B1WC run on BaMgYTaO6 [No. 216], lattice parameters set to BaMgLaTaO6 values finished: calculated minimum direct band gap = 4.363 eV
HSE06 run on CaZrSeO6 [No. 149] finished: calculated minimum direct band gap = 4.098 eV, direction-averaged hole mass mh (harmonic mean) = 5.566 m_0
HSE06+D3 run on CS2 [No. 64] finished: calculated minimum direct band gap = 4.254 eV, direction-averaged hole mass mh (harmonic mean) = 1.601 m_0
PBEsol run on CaTl2Se2O8 [R-3m] finished: calculated minimum direct band gap = 3.662 eV
HSE06 run on In5Ga3As8 (indium gallium arsenide) [No. 25], Pmm2 configuration, 54% heteroatomic pairs finished: calculated minimum direct band gap = 0.546 eV
PBEsol run on La2Sn2O7 [Fd-3m], -1% uniaxial strain along [001] finished: calculated minimum direct band gap = 2.812 eV [expt.: unstrained La2Sn2O7 (pyrochlore, Fd-3m): band gap = 4.5 eV]
PBEsol0 run on Zr2Hf2PtSe10 (zirconium hafnium platinum selenide) [No. 156] finished: calculated minimum direct band gap = 2.134 eV
GW (G0W0@PBE) run on InF3 (indium fluoride) [No. 167], -3% biaxial strain parallel to (0001) finished: calculated minimum direct band gap = 7.372 eV [expt.: unstrained InF3 (R-3c): band gap = 8.2 eV]
M05 run on InAl4PSb4 [No. 82], under 1.5 GPa finished: calculated minimum direct band gap = 2.806 eV
r2SCAN run on CdInAlSe4 [I-4] finished: calculated minimum direct band gap = 1.911 eV
HSE06 run on Hg3WN4 (mercury tungsten nitride) [No. 121], -2% strain applied along the [001] axis finished: calculated minimum direct band gap = 1.523 eV
HSE06 run on Os2Sb2TeS [No. 2], -1.2% strain applied along the [010] axis finished: calculated minimum direct band gap = 1.474 eV
HSE12s run on Y2Si2O7 [No. 227], +1% strain applied along the [110] axis finished: calculated minimum direct band gap = 7.136 eV
r2SCAN0 run on Cd2InBiO6 [R3] finished: calculated minimum direct band gap = 2.428 eV
LDA run on SrTiV2O8 [P-3m1] finished: calculated minimum direct band gap = 2.268 eV
HSE06+D3(BJ) run on C6H6 [No. 61], (010) in-plane biaxial strain of +2.25%, no out-of-plane cell relaxation (remark: doubtful: the cell isn't fully relaxed) finished: calculated minimum direct band gap = 5.542 eV, direction-averaged hole mass mh (harmonic mean) = 2.486 m_0, energy relative to the unstrained structure = 0.450 meV/atom, average of the two in-plane principal stresses (tension taken as positive) = 0.222 GPa [expt.: unstrained C6H6 (Pbca): band gap = 7.6 eV (lower end of the quoted range of measured gaps)]